{"formula": "NbVN2", "sg": "P-6m2", "xc": "WC", "D(E) averaged from about 0.2 eV below to about 0.2 eV above EF [states/eV per atom]": 0.169, "average electron speed at the Fermi level [10⁵ m/s]": 2.406}
{"formula": "Hf3P2S3", "sg": "P-62m", "case": "-3% biaxial strain in the (0001) plane", "xc": "DFT (PBE)", "D(E) averaged from about 0.2 eV below to about 0.2 eV above EF [states/eV per atom]": 0.168, "strain energy [meV/atom]": 38.60, "mean in-plane stress σ∥ (positive = tensile) [GPa]": -10.95}
{"formula": "PtNi3", "sg": "Cmmm", "xc": "DFT-LDA", "D(E) averaged from about 0.2 eV below to about 0.2 eV above EF [states/eV per atom]": 1.678, "average electron speed at the Fermi level [10⁵ m/s]": 2.318, "spin polarization ratio near the Fermi energy [%]": -59.00, "highest spin magnetic moment among all atomic sites [μ_B]": 0.701}
{"formula": "RuCu3", "sg": "Cmmm", "xc": "DFT (PBEsol)", "remark": "doubtful", "D(E) averaged from about 0.2 eV below to about 0.2 eV above EF [states/eV per atom]": 0.406}
{"formula": "tetragonal bismuth ferrite", "case": "constrained to the BiRuO3 lattice", "xc": "DFT (PBEsol)", "D(E) averaged from about 0.2 eV below to about 0.2 eV above EF [states/eV per atom]": 0.595, "spin polarization ratio near the Fermi energy [%]": -56.65, "highest spin magnetic moment among all atomic sites [μ_B]": 3.009, "experiment": "BiFeO3 (R3c): ordered moment 3.9 μB (for Fe, give or take 0.2, including the spin that spreads onto neighbouring oxygen, at 5 K, by inelastic neutron scattering, on a single crystal)"}
{"formula": "LiZn2Tl", "sg": "I4/mmm", "xc": "r2SCAN meta-GGA", "D(E) averaged from about 0.2 eV below to about 0.2 eV above EF [states/eV per atom]": 0.304, "average electron speed at the Fermi level [10⁵ m/s]": 11.58}
{"formula": "SnC7", "sg": "P-6m2", "xc": "DFT-LDA", "D(E) averaged from about 0.2 eV below to about 0.2 eV above EF [states/eV per atom]": 0.097}
{"formula": "Nb3VCN3", "sg": "Pmm2", "xc": "DFT (PBEsol)", "D(E) averaged from about 0.2 eV below to about 0.2 eV above EF [states/eV per atom]": 0.542}
{"formula": "HfZr2N3", "sg": "I4/mmm", "case": "on the lattice of HfTi2N3", "xc": "DFT (PBE)", "D(E) averaged from about 0.2 eV below to about 0.2 eV above EF [states/eV per atom]": 0.273}
{"formula": "WSbBr", "sg": "P-6m2", "xc": "rev-vdW-DF2", "D(E) averaged from about 0.2 eV below to about 0.2 eV above EF [states/eV per atom]": 0.783}
{"formula": "KLaHfNbO6", "sg": "F-43m", "case": "at 2.5 GPa", "xc": "r2SCAN meta-GGA", "D(E) averaged from about 0.2 eV below to about 0.2 eV above EF [states/eV per atom]": 0.249}
{"formula": "TiNbV2N4", "sg": "P3m1", "case": "biaxially strained by -1.5% in the (0001) plane", "xc": "WC", "D(E) averaged from about 0.2 eV below to about 0.2 eV above EF [states/eV per atom]": 0.457}
{"formula": "LiAl2", "sg": "Fm-3m", "case": "constrained to the AuAl2 lattice", "xc": "WC", "D(E) averaged from about 0.2 eV below to about 0.2 eV above EF [states/eV per atom]": 0.388, "average electron speed at the Fermi level [10⁵ m/s]": 10.89}
{"formula": "WReS3Te", "sg": "P3m1", "xc": "DFT-LDA", "D(E) averaged from about 0.2 eV below to about 0.2 eV above EF [states/eV per atom]": 0.490, "highest spin magnetic moment among all atomic sites [μ_B]": 0.000}
{"formula": "HfV2Si3", "sg": "Cmmm", "xc": "DFT (PBEsol)", "D(E) averaged from about 0.2 eV below to about 0.2 eV above EF [states/eV per atom]": 0.604}
{"formula": "niobium nitride (NbN)", "sg": "P6_3mc", "xc": "DFT (PBEsol)", "D(E) averaged from about 0.2 eV below to about 0.2 eV above EF [states/eV per atom]": 0.296, "average electron speed at the Fermi level [10⁵ m/s]": 3.209}